First-principles data

At the GGA-PBEsol level, CsCl-type MgTl shows a bulk modulus B of 39 GPa.
At the GGA-PBEsol level, niobium indium carbide in P63/mmc (keeping the Nb2AlC lattice) shows an average nearest-neighbour interatomic distance of 2.327 Å and an average distance from the In site to its 12 nearest neighbors of 2.996 Å.
At the GW (G0W0@PBEsol) level, ScInAlN3 in P3m1 (under uniaxial strain of +3% in the [0001] direction, other dimensions fixed) shows a calculated energy band gap of 2.73 eV.
At the PET-OMat-S (machine-learned potential) level, HfTa2C3 in P-3m1 shows a c44 of 219.0 GPa, a VRH Poisson's ratio of 0.225, a polycrystalline longitudinal sound velocity of 6.232 km s⁻¹, an isotropic aggregate VS of 3.713 km s⁻¹ and a Debye temperature from elastic constants of 540.4 K.
When Ga2AlN3 (alloy, P63mc) is measured, the band gap is 4.09 eV (film, photoluminescence peak). At the B3LYP level, Ga2AlN3 in P3m1 (ε_biax = +2% in the (0001) plane, all other strains zero) shows a calculated energy band gap of 3.83 eV.
In experiments on TiB2 (P6/mmm), the bulk modulus is 237 GPa. According to GGA-PBEsol, AlB2-type TiB2 in P6/mmm has a bulk modulus B of 265 GPa.
In the lab, PbS (Fm-3m) shows a smallest direct gap of 0.41 eV (rocksalt, 300 K, direct). At the GW (G0W0@PBEsol) level, B1 lead sulfide shows a calculated smallest direct gap of 0.608 eV.
In the lab, BN (F-43m) shows a thermal conductivity of 6 W/(cm K) (cubic, 300 K). At the PET-MAD-S 1.6 (machine-learned potential) level, c-boron nitride shows a lattice thermal conductivity (κxx + κyy + κzz)/3 at room temperature of 835.9 W/mK and a directionally averaged lattice thermal conductivity at room temperature without isotope scattering of 1662 W/mK.
At the r²SCAN level, HfTaVC2 in R3m shows a DOS within ~0.2 eV of EF of 0.351 states/eV per atom, a direction-averaged Drude plasma frequency of 2.529 eV, an unscreened plasma energy in the basal plane of 2.422 eV, a free-carrier plasma energy in the c direction of 2.732 eV, an orientationally averaged ρλ figure of merit of 25.53 10⁻¹⁶ Ω m² and a product of resistivity and electron mean free path in the ab plane of 27.25 10⁻¹⁶ Ω m².
Experimentally, ZnO (wurtzite, P63mc) at ambient pressure has a bulk modulus of 143 GPa. According to GGA-PBEsol, zincite (zinc oxide) (at 2 GPa) has a bulk modulus B of 156 GPa.
At the PET-OMat-S (machine-learned potential) level, ScAlN2 in P3m1 (ε_biax = -4.5% in the (0001) plane, all other strains zero) shows an elastic strain energy of 62.96 meV per atom and an average in-plane stress (tensile positive) of -19.54 GPa.
At the PET-OMAD-S (machine-learned potential) level, A15 V3Sn shows a Hill-averaged shear modulus GH of 41.97 GPa, a modulus of elasticity (Hill average) of 116.0 GPa, a c11 of 240.6 GPa, a c12 of 125.5 GPa, a c44 of 33.89 GPa and a VRH Poisson's ratio of 0.382.
According to r²SCAN, CsCl-type cobalt aluminide (under uniaxial strain of +2% in the [001] direction, other dimensions fixed) (remark: doubtful) has an average vF of 2.833 10⁵ m/s.
At the GGA-PBEsol level, CaAgTeF in P4/nmm shows a crystal density of 6.088 g/cm3, an average nearest-neighbour interatomic distance of 2.623 Å, a lattice parameter along the a axis of 4.115 Å and an average distance from the Ca site to its 4 nearest neighbors of 2.389 Å.
At the r²SCAN level, HfZr2N3 in P-3m1 (remark: without LO-TO splitting) shows a highest phonon wavenumber at q = 0 (without LO–TO splitting) of 519 cm-1.
At the r²SCAN level, Hf2CuAl in P4/mmm (keeping the Ti2CuAl lattice) shows a product of resistivity and electron mean free path in the ab plane of 9.747 10⁻¹⁶ Ω m², a VRH Poisson's ratio of 0.315, a polycrystalline longitudinal sound velocity of 5.187 km s⁻¹, an isotropic aggregate VS of 2.698 km s⁻¹ and a Debye temperature from elastic constants of 364.5 K.
According to GGA-PBEsol, TaVN in P4/nmm has a product of resistivity and electron mean free path in the ab plane of 8.865 10⁻¹⁶ Ω m², a ρλ along the c-axis of 24.99 10⁻¹⁶ Ω m², a VRH Poisson's ratio of 0.264, a polycrystalline longitudinal sound velocity of 6.625 km s⁻¹, an isotropic aggregate VS of 3.749 km s⁻¹ and a Debye temperature from elastic constants of 552.3 K.
At the GGA-PBEsol level, InGaN2 in R-3m ((0001) biaxial strain, ε = -3%) shows a strain component in the direction normal to (0001) of 1.438 %.
When unstrained GaAs (F-43m) is measured, the volume is 22.59 Å³/atom (diffraction). At the GGA-PBE level, zinc-blende gallium arsenide ((111) biaxial strain, ε = -4.5%) shows a volume of 22.4 Å^3/atom.
As measured, LaAs (Fm-3m) has a volume of 28.72 Å³/atom (diffraction). According to MACE-MPA-0 (machine-learned potential), NaCl-type lanthanum arsenide has a volume of 29.8 Å^3/atom.
Experimentally, ZrV2 (Fd-3m) has a volume of 17.15 Å³/atom (diffraction). According to r²SCAN, C15 ZrV2 in Fd-3m has a volume of 16.4 Å^3/atom.
At the PET-MAD-S 1.6 (machine-learned potential) level, ScAl3N4 in P3m1 shows a lattice thermal conductivity (κxx + κyy + κzz)/3 at room temperature of 89.37 W/mK, a κL (⊥ c, 300 K) of 113.0 W/mK, a lattice thermal conductivity parallel to c (300 K) of 42.15 W/mK and a directionally averaged lattice thermal conductivity at room temperature without isotope scattering of 89.43 W/mK.
In the lab, unstrained CaS (Fm-3m) shows a band gap of 4.5 eV. According to GW (G0W0@PBE), rock-salt calcium sulfide in Fm-3m (uniaxial [001] strain of -2%) has a calculated energy band gap of 3.99 eV.
At the WC level, hexagonal La2O3 in P-3m1 (-2.4% uniaxial strain along [0001]) (remark: doubtful) shows a reciprocal of the direction-averaged inverse hole effective mass of 1.711 mₑ.
At the vdW-DF2 level, LaPd in Cmcm shows a volume of 28.3 Å^3/atom.
According to SCAN, CdZnS2 in P-4m2 (remark: doubtful: it includes the strain energy of another functional's geometry) has an E_f of -0.87 eV atom⁻¹.
According to r²SCAN, LiAlSi in F-43m ((110) biaxial strain, ε = +2%) has an elastic strain energy of 6.754 meV per atom and an average in-plane stress (tensile positive) of 3.035 GPa.
When unstrained HfN (Fm-3m) is measured, the volume is 11.53 Å³/atom (diffraction). At the PET-OMAD-S (machine-learned potential) level, rock-salt HfN in Fm-3m (-3.6% biaxial strain in the (110) plane) shows a volume of 10.9 Å^3/atom.
According to PET-OMat-S (machine-learned potential), SrCdGe in P-6m2 (remark: without LO-TO splitting) has a highest phonon wavenumber at q = 0 (without LO–TO splitting) of 183 cm-1.
At the GGA-PBEsol level, HfGa2 in P6/mmm (remark: doubtful: the cell is unstable against strain in DFT) shows a c11 of 163.2 GPa, a c12 of 71.02 GPa, a c13 of 136.5 GPa, a c33 of 89.42 GPa and a c44 of 70.08 GPa.
According to r2SCAN+D3(BJ), magnesium bismuthide in P-3m1 (keeping the Mg3Sb2 lattice) has a calculated smallest direct gap of 0.810 eV.
Experimentally, SrTl (Pm-3m) has a volume of 32.58 Å³/atom (diffraction). According to r²SCAN, SrTl in Pm-3m has a volume of 33.7 Å^3/atom.